Sr2ZrTiO6 (strontium zirconium titanium oxide) in I4/m, (1 0 0) facet, thickness t = 5.6 Å | PBEsol | electron affinity 1.79 eV
lanthanum monotelluride (LaTe) in I4/mmm | PET-OMAD-S (machine-learned potential) | cell volume per atom 32.6 Å³/atom; vs measured: LaTe (Fm-3m): volume 32.91 Å³/atom (diffraction)
YSc3B8 (yttrium scandium boride) in P6/mmm | rSCAN (remark: doubtful: it includes the strain energy of another functional's geometry) | excess enthalpy over a mechanical mixture of P6/mmm YB2 and P6/mmm ScB2 23.57 meV/atom
GaAl3PAs3 in R3m, (11-20) surface, 8.0 Å film | PET-OMAD-S (machine-learned potential) | surface energy σ 0.78 J/m²
Janus SnSSe in P3m1, sheet, 3 layers | PBEsol (remark: doubtful) | valence band maximum below the vacuum level 6.36 eV
SnSiO4 in P-421m, neutral V_Sn center, 24-atom cell, chemical potentials of the pure elements | PBEsol+D3 (remark: doubtful: it includes the strain energy of another functional's geometry) | formation enthalpy 9.85 eV
elemental silver (Ag), (0 0 1) facet, thickness t = 4.1 Å | SCC-DFTB (tight binding) | surface energy σ 1.22 J/m²; vs measured: Ag (Fm-3m): mean surface energy 1.1 J/m² (at the melting point)
H2MnO2 in C2/m, Bi_Mn center, sublattice concentration 1/6 | rev-vdW-DF2 | net spin magnetization integrated over the cell 3.998 μ_B | highest spin moment of any atom 4.473 μ_B
Ge2Si3 in C2/m, (100) surface, 9.8 Å film, hydrogen-capped | RPBE | electron affinity 3.36 eV
intermetallic NiZnAl4 in I422, Ga_Zn center, sublattice concentration 1/4 | PBEsol | average DOS within approximately ±0.4 eV of the Fermi level 0.359 states/eV per atom
platinum dibismuthide (PtBi2) in P31m, neutral V_Bi center (site 3 of 3), 27-atom supercell, Pt-rich conditions | MACE-MPA-0 (machine-learned potential) | formation enthalpy 0.74 eV
cadmium(II) chloride (CdCl2) in R-3m, 2D sheet, 1 ML | PBE+D3(BJ) | electron affinity 4.03 eV
GST-124 (GeSb2Te4) in R-3m, Si_Sb center, sublattice concentration 1/8 | r2SCAN | average DOS within approximately ±0.4 eV of the Fermi level 0.386 states/eV per atom
γ-SnF2 in P41212, (001) surface, 8.2 Å film | SevenNet-l3i5 (machine-learned potential) | surface energy σ 0.05 J/m²
In2PSb in R3m, S_P center, sublattice concentration 1/7 | PBE | average DOS within approximately ±0.4 eV of the Fermi level 0.121 states/eV per atom
Te5Se (1 0 0) surface in C2, thickness t = 11.7 Å | HSE06@PBE | valence band maximum below the vacuum level 5.42 eV
Ge5Si11 in Pm, Sb substituting for Ge (site 3 of 5), 1 in 10 | PBEsol | unit-cell edge length a 6.761 Å | lattice constant b 3.930 Å | unit cell dimension c 12.95 Å | avg. dopant–NN distance (4 neighbors) 2.584 Å | relative change in volume per atom 1.066 %
In2AsSb (11-20) surface in P3m1, thickness t = 8.9 Å | LDA | electron affinity 4.09 eV
WMoSi4 (tungsten molybdenum silicide) in Cmmm, (0 1 0) facet, thickness t = 7.9 Å | LDA | average DOS within approximately ±0.2 eV of the Fermi level 0.508 states/eV per atom
SnGeSe4 in P2/m, 2D sheet, 2-layer | revPBE+D3(BJ) | electron affinity 5.69 eV
Ga2AlAs3 (gallium aluminum arsenide) in Cm | HSE06 | theoretical widest gap in the density of states around EF 1.890 eV | theoretical highest occupied to lowest unoccupied eigenvalue gap 1.890 eV
HfZrN2 in P-6m2, (11-20) surface, 9.4 Å film | vdW-DF-C09 | E_vac − EF 3.32 eV
zinc aluminate spinel, neutral V_Zn center, supercell size: 28 atoms | HSE06 | theoretical widest gap in the density of states around EF 3.794 eV | theoretical highest occupied to lowest unoccupied eigenvalue gap 1.063 eV | net spin magnetization integrated over the cell 2 μ_B | highest spin moment of any atom 0.422 μ_B
CdZn in P-6m2, (11-20) surface, 7.3 Å film | PW91 | average DOS within approximately ±0.2 eV of the Fermi level 0.448 states/eV per atom